DFT results

* BN (#187), biaxially strained by +3% in the (0001) plane: r2SCAN+rVV10 lowest ω_opt(Γ) (< 0 if imaginary) 56.72 cm-1
* LiPbCrF6 (P-31c): PBE+U magnetic moment 0.33 μ_B/atom
* AlTaO4 (#115): LDA V/N 9.5 Å^3/atom [measured: AlTaO4 (C2/m): volume = 11.73 Å³/atom (diffraction)]
* ordered Cd0.5Hg0.5Te (#8): GGA-PBEsol V/N 34.3 Å^3/atom
* tetragonal SrHfO3 (#140): WC calculated smallest valence-to-conduction band gap at the same k-point 4.049 eV [measured: SrHfO3 (Pnma): band gap = 6.1 eV (film, spectroscopic ellipsometry)]
* MgPb3Zn2Te6 (#156): GGA-PBEsol E_form -0.31 eV per atom
* ScTi3N4 (#221): GGA-PBE Poisson's ratio νH in the Hill approximation 0.212, aggregate compressional wave velocity VP 9.901 km s⁻¹, polycrystalline shear wave velocity 5.984 km s⁻¹, elastic Debye temperature θD 913.7 K
* AgAlS2 (P3m1), -1% uniaxial strain along [1-100]: AM05 V/N 17.8 Å^3/atom [measured: unstrained AgAlS2 (P3m1): volume = 18.14 Å³/atom (diffraction)]
* Ba3CoMnO6 (#167): PBE+U magnetic moment 0.36 μ_B/atom
* Au (#229): GGA-PBEsol density 19.23 g/cm³, average nearest-neighbor distance 2.806 Å, lattice constant a 3.240 Å, ⟨dNN⟩ (Au site, 8-fold coordination) 2.806 Å [measured: Au (Fm-3m): density = 19.3 g/cm³ (pure)]
* Sc5InN6 (#123): GGA-PBEsol V/N 11.4 Å^3/atom
* CuScSiO4 (#24), pressure: 3 GPa: optB88-vdW hole eff. mass (directional harmonic avg.) 3.219 mₑ
* Cd3ZnS2Se2 (#6), uniaxial strain ε = -1.5% along [010]: HSE06@PBE calculated band gap 1.39 eV
* ordered Si0.5Ge0.5 (#119), uniaxial strain ε = +2% along [110]: HSE06@PBE calculated smallest valence-to-conduction band gap at the same k-point 0.999 eV
* ZrV2Cu4Si6 (#139): GGA-PBE maximum spin magnetic moment on a single atom 0.000 μB
* La2NCl3 (Ibam): HSE06@PBE calculated band gap 4.70 eV
* GaAlNAs (#156): r²SCAN V/N 16.5 Å^3/atom
* La4Hf3O12 (#148): TPSS me* 1.72 mₑ
* columbite TiO2, biaxially strained by +1.5% in the (010) plane: GGA-PBE maximum first-shell O–neighbour separation r_max 2.119 Å, (010) out-of-plane strain -1.465 %
* Mg2GeSiO6 (#146): PBE+D3(BJ) (remark: doubtful: it includes the strain energy of another functional's geometry) E_form -2.50 eV per atom
* Tl-1201 (Ba2CuTlO5), biaxially strained by +3% in the (001) plane: MACE-MPA-0 (machine-learned potential) strain energy Es 12.50 meV atom⁻¹, ⟨σ∥⟩ (tension positive) 3.880 GPa
* Li2TaNbO6 (#123): GGA-PBEsol (remark: without LO-TO splitting) top zone-centre optical mode 910 cm-1
* Rb2Mg8YLuSb8 (#12), biaxially strained by +2% in the (001) plane: GGA-PBEsol maximum first-shell Mg–neighbour separation r_max 3.349 Å, (001) out-of-plane strain -1.433 %
* SiO2 (#181), biaxially strained by +3% in the (0001) plane: non-SCC DFTB (tight binding) V/N 13.3 Å^3/atom [measured: unstrained SiO2 (P6222): volume = 13.23 Å³/atom (diffraction)]
* PaCl4 (I41/amd): r²SCAN lowest ω_opt(Γ) (< 0 if imaginary) 27.21 cm-1
* Sn6SSe5 (#10): GGA-PBE E_form -0.43 eV per atom
* Sb2NAs (#115), in the In2NAs lattice: SCAN near-Fermi-level density of states (DOS, window half-width ≈ 0.2 eV) 0.245 states/eV per atom, Fermi-surface average of vF 4.815 10⁵ m/s
* K3BiSbCl9 (#156): GGA-PBE me* 0.94 mₑ
* Zr2Nb3C2N3 (I4mm), -3% biaxial strain in the (100) plane: RPBE calculated band gap 0.00 eV
* Sn4S2TeSe (#6): mBJ (remark: doubtful: the k-points may have missed a band edge, or a crossing of bands) me* 0.36 mₑ
* GaAlAsP (#6), uniaxial strain ε = -4.5% along [010]: GGA-PBEsol me* 0.31 mₑ
* MoSi2C3 (#186): GGA-PBEsol lattice constant a 3.088 Å, cell length c 16.13 Å, density 4.691 g/cm³, average nearest-neighbor distance 1.906 Å